Benchmark for C4H3N3O (Pna21)

Volume
- experiment: 10.19 Å³/atom (120 K, diffraction)
- calculated, r2SCAN+rVV10: 9.82 Å³/atom